Simulation summary

SnS2 [I41/amd], point defect As_S, 1 in 16 by r²SCAN (remark: doubtful: the cell isn't fully relaxed) => calculated largest energy gap near the Fermi level 0.372 eV, calculated E_LUMO − E_HOMO 0.000 eV [expt.: undoped SnS2 (P-3m1): band gap = 2.14 eV (300 K, optical absorption)]